Computed values

At the r²SCAN+U level, NiCoV4O12 (nickel cobalt vanadium oxide) (space group #1) (remark: the magnetic order is undecided) shows a maximum magnetic moment on an individual atom of 2.57 μB, a magnetization of 0.30 T and an energy of the lowest non-ferromagnetic order relative to the ferromagnetic state of 0.0 meV per magnetic atom.
According to r²SCAN, Nd2Y (space group R-3m) (remark: 4f moments left out) has a maximum magnetic moment on an individual atom of 0.23 μB, a magnetization of 0.00 T, a spin polarization ratio at the Fermi energy (absolute value) of 0.00 % and an energy of the lowest non-ferromagnetic order relative to the ferromagnetic state of -29 meV per magnetic atom.
At the r²SCAN level, the Nd-Co-In compound NdCo2In (space group #51) (remark: 4f moments left out; the magnetic order is undecided) shows a maximum magnetic moment on an individual atom of 2.02 μB, a magnetization of 0.55 T, a spin polarization ratio at the Fermi energy (absolute value) of 16 % and an energy of the lowest non-ferromagnetic order relative to the ferromagnetic state of 0.0 meV per magnetic atom.
At the r²SCAN level, Nd5CoTe2 (neodymium cobalt telluride) (space group #140) (remark: 4f moments left out) shows a maximum magnetic moment on an individual atom of 1.58 μB, a magnetization of 0.14 T, a spin polarization ratio at the Fermi energy (absolute value) of 34 % and an energy of the lowest non-ferromagnetic order relative to the ferromagnetic state of 16 meV per magnetic atom.
At the r²SCAN level, the Fe-Ir compound FeIr (space group #166) shows a maximum magnetic moment on an individual atom of 3.07 μB, a magnetization of 0.00 T, a spin polarization ratio at the Fermi energy (absolute value) of 0.00 % and an energy of the lowest non-ferromagnetic order relative to the ferromagnetic state of -116 meV per magnetic atom.
Experimentally, SmMn6Sn6 (Immm) has a saturation moment per atom of 1 μB (2 K, magnetization isotherms). According to r²SCAN, SmMn6Sn6 (space group P6/mmm) (remark: 4f moments left out; the magnetic order is undecided) has a maximum magnetic moment on an individual atom of 3.79 μB, a magnetization of 0.95 T, a spin polarization ratio at the Fermi energy (absolute value) of 25 % and an energy of the lowest non-ferromagnetic order relative to the ferromagnetic state of 2 meV per magnetic atom.
At the r²SCAN+U level, Cs2V5O13 (space group I4mm) shows a maximum magnetic moment on an individual atom of 0.61 μB, a magnetization of 0.00 T and an energy of the lowest non-ferromagnetic order relative to the ferromagnetic state of -5 meV per magnetic atom.
At the r²SCAN+U level, RbNa2CrO4 (rubidium sodium chromium oxide) (space group #121) shows a maximum magnetic moment on an individual atom of 0.79 μB, a magnetization of 0.00 T and an energy of the lowest non-ferromagnetic order relative to the ferromagnetic state of -2 meV per magnetic atom.